We ran DFT (r2SCAN) on O incorporated on the N sublattice (O(N)) in TaN in P-3m1 (biaxial ε∥ = -1.5% on (0001), doping level 1/18) and found that its density of states within about 0.4 eV of the Fermi level is 0.235 states/eV per atom.
We ran HSE06@PBE on Re3S4Cl in P-1 and found that its theoretical smallest direct gap is 1.994 eV.
We ran HSE06@PBE on MgO in Fm-3m and found that its theoretical smallest direct gap is 6.465 eV. As measured, it has a band gap of 7.7 eV (rock salt).
We ran DFT (LDA) on the (100) facet of ε-Au3In (thickness t = 7.1 Å) and found that its density of states within about 0.2 eV of the Fermi level is 0.482 states/eV per atom.
When P incorporated on the Se sublattice (P(Se)) (next to 3 Nb) in NbWS2Se2 in P3m1 (1/8 substitution) is calculated with DFT (LDA) (remark: doubtful: it includes the strain energy of another functional's geometry), the substitution energy is 1.6 eV.
We ran DFT (LDA) on the (010) facet of IrPtGe2 in Pmn2_1 (thickness t = 11.0 Å) and found that its mean distance to the nearest neighbour is 2.449 Å, its distance between the film's outermost nuclei is 10.02 Å and its shortest distance between two atoms is 2.421 Å.
We ran DFT (PBE) on a neutral N monovacancy (V(N)) (next to 3 Ge) in Ge3Si3N8 in P-6 (28-atom supercell, referenced to the pure elements) and found that its formation energy is 2.6 eV.
We ran PET-MAD-S 1.6 (machine-learned potential) on Hf4PtCd in C2/m and found that its shear modulus (Hill average) is 44.02 GPa, its Young's modulus (Hill average) is 117.7 GPa, its Poisson's ratio (Hill average) is 0.337, its longitudinal speed of sound in a polycrystal is 3.584 km/s, its transverse speed of sound in a polycrystal is 1.778 km/s and its elastic Debye temperature is 217.8 K.
We ran DFT (PBE) on the (010) facet of TiTaSi4 in Amm2 (thickness t = 7.1 Å) and found that its work function is 4.7 eV.
When the (110) facet of Li3Au in Fm-3m (thickness t = 6.6 Å) is calculated with DFT (PBE) (remark: doubtful: it includes the strain energy of another functional's geometry), the surface energy is 0.7 J/m².
We ran RPBE on a (001)-oriented slab of In2Sn (approximately 7 Å in thickness, {110}-oriented with respect to the parent tetragonal axes) and found that its density of states within about 0.2 eV of the Fermi level is 0.475 states/eV per atom.
When Mg incorporated on the Cu sublattice (Mg(Cu)) in SnCuO2 in P4mm (1/8 substitution) is calculated with DFT (LDA) (remark: doubtful), the density of states within about 0.4 eV of the Fermi level is 0.379 states/eV per atom.
When Cd substituting for Ga (site 3 of 5) in InGa5P6 in P3m1 (1 in 15) is calculated with DFT (LDA) (remark: doubtful: it includes the strain energy of another functional's geometry), the substitution energy is 1.2 eV.
When the (11-20) facet of Na3I2Br in P-6m2 (thickness t = 6.5 Å) is calculated with PBE+D3(BJ) (remark: doubtful: it includes the strain energy of another functional's geometry), the surface energy is 0.4 J/m².
When the (001) facet of YGaO3 in C2/m (thickness t = 12.0 Å) is calculated with HSE06@PBE, the ionization energy is 7.8 eV.
When Ni2SiGe in Pmc2_1 is calculated with MACE-MPA-0 (machine-learned potential), the lowest optical phonon at the zone centre (negative if imaginary) is 121.4 cm⁻¹.
When cristobalite-type GeO2 in P4_12_12 is calculated with DFT (PBEsol), the volume is 15 Å³ per atom. In the lab, GeO2 (P42/mnm) shows a volume of 9.20 Å³/atom (diffraction).
When a sheet of W2MoTeS3Se2 is calculated with DFT (r2SCAN), the electron effective mass is 0.44 electron masses.
We ran PW91 on TiTaCo6 in P4/mmm and found that its theoretical band gap is 0.0 eV.
We ran DFT (PBEsol) on the (11-20) facet of Al3As2Sb in P3m1 (thickness t = 10.3 Å) and found that its mean distance to the nearest neighbour is 2.481 Å, its distance between the film's outermost nuclei is 9.290 Å and its shortest distance between two atoms is 2.423 Å.
When ThCr2Si2-type LaPd2As2 is calculated with SevenNet-0 (machine-learned potential), the volume is 20 Å³ per atom.
When a neutral Si monovacancy (V(Si)) in WGeSi in C2/m (supercell of 36 atoms) is calculated with DFT (PBEsol), the density of states within about 0.4 eV of the Fermi level is 0.306 states/eV per atom.
When TiVO4 in Pmc2_1 is calculated with DFT (PBE), the lattice constant a is 3.808 Å, the lattice constant b is 8.798 Å, the lattice constant c is 5.909 Å, the density is 2.731 g/cm³, the mean distance to the nearest neighbour is 1.825 Å and the mean distance from Ti to its 5 nearest neighbours is 1.906 Å.
When the (100) facet of Sn7S2Se5 in C2/m (thickness t = 8.4 Å) is calculated with vdW-DF, the ionization energy is 4.7 eV.